tetragonal C3H9In (P42/n) by HSE06+D3(BJ) → calculated smallest direct gap 5.166 eV
CdI2-type tin diselenide, biaxially strained by +1.5% in the (10-10) plane by LDA → calculated smallest direct gap 1.058 eV [measured: unstrained SnSe2 (CdI2 type, P-3m1): smallest direct gap = 1.97 eV (single crystal, 77 K, allowed direct transitions, optical absorption edge)]
monoclinic hafnium trisulfide (P21/m), ε_[100] = -3%, uniaxial by LDA → calculated smallest direct gap 0.948 eV [measured: HfS3 (monoclinic ZrSe3-type, P21/m): smallest direct gap = 2.3 eV (nanostructure, UV-vis-NIR absorption)]
C17Fe5PdO16 (P-1) by HSE06+D3 → calculated smallest direct gap 2.492 eV
monoclinic Rb2Al2BiAsH2 (Pm), ε_[010] = -2.4%, uniaxial by HSE06 → calculated smallest direct gap 1.953 eV, energy relative to the unstrained cell 2.744 meV/atom, uniaxial stress, positive in tension -1.448 GPa
cyclohexasulfur (sulfur), biaxially strained by +1.5% in the (0001) plane by r2SCAN+D3(BJ) → calculated smallest direct gap 2.252 eV
orthorhombic Ba3SnTe4 (Pmm2) by HSE06 → calculated smallest direct gap 1.515 eV
tetragonal Sr4Zr3O10 (I4/mmm), ε_[100] = +2%, uniaxial by PBEsol → calculated smallest direct gap 3.318 eV
monoclinic HfTeSe4 (C2/m) by GW (G0W0@HSE06) → calculated smallest direct gap 1.147 eV
orthorhombic Sr2CaMgCl8 (Cmmm), biaxially strained by +2% in the (100) plane by HSE06 → calculated smallest direct gap 6.144 eV, energy relative to the unstrained cell 4.392 meV/atom, mean in-plane stress, positive in tension 1.259 GPa
Ta2PdS6 (C2/m), -0.75% biaxial strain in the (001) plane by HSE06+D3(BJ) (remark: doubtful) → calculated smallest direct gap 0.554 eV
monoclinic Ga2AlB2As5 (Cm) by HSE06 → calculated smallest direct gap 1.206 eV
monoclinic C20H12N4S4 (C2/c), 2 GPa by LDA → calculated smallest direct gap 1.186 eV
tetragonal Cs5AuO2Te (P4/mmm), ε_[001] = -1.5%, uniaxial by SCAN+rVV10 → calculated smallest direct gap 1.334 eV
GaBiTe2 (R-3m) by r2SCANh (remark: doubtful) → calculated smallest direct gap 0.540 eV
trigonal InGeP (P3m1), (0001) in-plane biaxial strain of +1.5%, no out-of-plane cell relaxation by B1WC → calculated smallest direct gap 0.606 eV